Simulation summary

HfZrSi₂O₈ [Amm2, no. 38] (at 6 GPa) was studied in HSE06@PBE, where its computed smallest valence-to-conduction band gap at the same k-point equals 4.489 eV.

GaB₄N₅ [R3m, no. 160] was studied in DFT (r2SCAN), where its cell parameter a equals 2.684 angstrom, its unit-cell edge length c equals 33.28 angstrom, its ρ equals 4.390 g/cc and its average nearest-neighbor distance equals 1.569 angstrom.

HfZrB₂ [Pmc2₁, no. 26] was studied in PET-MAD-S 1.6 (machine-learned potential), where its polycrystalline shear modulus in the Voigt-Reuss-Hill approximation equals 134.2 GPa, its Young's modulus E in the Hill approximation equals 313.0 GPa, its ν_VRH equals 0.166, its longitudinal sound velocity v_l (polycrystalline) equals 6.055 km/s, its v_t (polycrystal) equals 3.833 km/s and its Debye temperature from elastic constants equals 530.7 K.

Within rev-vdW-DF2, W₂Se₃Te [P3m1, no. 156] ((0001) in-plane biaxial strain of +2%) is found to have an out-of-plane strain ε_⊥ for the (0001) orientation of -0.909 %.

TlAlH₄ [I4/mcm, no. 140] ((001) in-plane biaxial strain of +3%) was studied in PW91, where its volume per atom equals 12.4 A^3/atom.

Within PBE+D3(BJ), MoNbS₄ [P6̄m2, no. 187] is found to have a ρ of 4.896 g/cc, an average nearest-neighbor distance of 2.432 angstrom, a cell parameter a of 3.223 angstrom, a unit-cell edge length c of 11.96 angstrom and an average distance from the Nb site to its 6 nearest neighbors of 2.449 angstrom.

Within SCAN, Ru₂PtNi [P3m1, no. 156] is found to have a volume per atom of 13.1 A^3/atom.

Within MACE-MPA-0 (machine-learned potential), Co2PBr [P-6m2] (-1% biaxial strain in the (0001) plane) is found to have a volume per atom of 15.0 A^3/atom.

Within HSE06@PBE, a two-dimensional crystal of GaN is found to have a computed energy band gap of 3.70 eV.

Within PET-MAD-S 1.6 (machine-learned potential), LaFe2Ge2 [I4/mmm] is found to have a volume per atom of 17.3 A^3/atom.

TmFe₂In [Fm3̄m, no. 225] was studied in DFT (PBEsol), where its total magnetic moment per atom equals 1.39 μB/atom.

Ag [Fm-3m] was studied in DFT (r2SCAN), where its B_0 equals 105 GPa. Measurements on it find a bulk modulus of 103.6 GPa.

Hf2N2O [I4/mmm] (at 4.5 GPa) was studied in GLLB-SC, where its computed energy band gap equals 3.72 eV.

A two-dimensional crystal of GaSbSe₃ (biaxial in-plane strain ε = +1%) was studied in PET-OMAD-S (machine-learned potential), where its total energy per atom referenced to zero strain equals 1.601 meV per atom and its average in-plane stress (tensile positive) equals 1.222 N/m.

Pb₂HfTiO₆ [Fm3̄m, no. 225] (+2.4% uniaxial deformation along [110]) was studied in DFT (PBEsol) (remark: doubtful), where its m_h* (harmonic average over directions) equals 0.440 m0.

Within DFT (PBE), layered hexagonal AlN [P63/mmc] (-1.5% biaxial strain in the (10-10) plane) is found to have a lowest optical-branch frequency at the BZ center (negative for an imaginary mode) of 294.6 cm⁻¹, an average electronic part of the relative permittivity of 4.636 and a mean long-wavelength refractive index of 2.153. Measurements on unstrained AlN (P63mc) find an electronic permittivity of 4.6 and a refractive index of 2.1.

Within DFT (r2SCAN), InGaO₃ [P6₃/mmc, no. 194] is found to have a polycrystalline shear modulus in the Voigt-Reuss-Hill approximation of 83.00 GPa, a Young's modulus E in the Hill approximation of 218.4 GPa, an elastic modulus C11 of 298.2 GPa, an elastic modulus C12 of 161.9 GPa and an elastic modulus C13 of 140.8 GPa.

Within DFT (PBEsol), TiSnSi₂O₈ [C2, no. 5] (remark: doubtful: the cells may differ in a second way, such as a distortion that only some of them made, so their differences needn't come from the stated change) is found to have a volume per atom of 18.8 A^3/atom.

EuB₂S₄ [P2₁/c, no. 14] was studied in PBE+U, where its formation energy per atom equals -1.22 eV/atom.

CaLaPd₄Ge₄ [C2/m, no. 12] (-1.5% uniaxial deformation along [010]) was studied in DFT (PBE), where its N(E) within ~0.2 eV of E_F equals 0.550 states/eV per atom.

Within DFT (LDA), rock-salt AgF [Fm-3m] (remark: doubtful) is found to have a N(E) within ~0.2 eV of E_F of 0.270 states/eV per atom.

NaBaZrBiO₆ [P4/nmm, no. 129] was studied in DFT (PBE), where its volume per atom equals 14.9 A^3/atom.

Within DFT (r2SCAN), CuAuRe₂O₈ [I4̄, no. 82] (with the lattice vectors of NaAuRe₂O₈) is found to have an average nearest-neighbor distance of 1.873 angstrom and an average distance from the Cu site to its 8 nearest neighbors of 2.512 angstrom.

Within DFT (PBE), Mn₃GaN [Pm3̄m, no. 221] (FM spin arrangement) is found to have a volume per atom of 10.7 A^3/atom. As measured, Mn3GaN (Pm-3m) has a volume of 11.85 Å³/atom (diffraction).

Within PBE+D3(BJ), MgSiAs₂ [Pna2₁, no. 33] is found to have a computed smallest valence-to-conduction band gap at the same k-point of 1.745 eV. In experiments on MgSiAs2 (I-42d), the band gap is 1.83 eV.

W₄BO [I4̄m2, no. 119] was studied in r2SCAN+rVV10, where its N(E) within ~0.2 eV of E_F equals 0.409 states/eV per atom.

A sheet of PbBi2Se4 was studied in DFT (PBEsol), where its electron effective mass m* equals 0.11 m0.

Within DFT (PBEsol), Hf₂GeSiO₈ [I4̄, no. 82] is found to have a B_0 of 246 GPa.

3C-SiC [F-43m] was studied in PBE0@PBE, where its computed energy band gap equals 2.90 eV. As measured, SiC (F-43m) has a band gap of 2.3 eV.

Ba2SnTiO6 [Fm-3m] (+2% biaxial strain in the (001) plane) was studied in DFT (PBE), where its lowest optical-branch frequency at the BZ center (negative for an imaginary mode) equals 100.8 cm⁻¹, its average electronic part of the relative permittivity equals 5.407, its mean long-wavelength refractive index equals 2.325 and its birefringence (n_e − n_o) equals 0.000.

MgZn [Pm3̄m, no. 221] (at 7.5 GPa) was studied in DFT (LDA), where its computed energy band gap equals 0.00 eV. Experiment gives MgZn (oP4 (AuCd type), Pmma) at ambient pressure a band gap of 0 eV (a metal, no gap).

Within DFT (PBE), CaZrMn₄Si₄ [C2/m, no. 12] is found to have a total magnetic moment per atom of 0.69 μB/atom.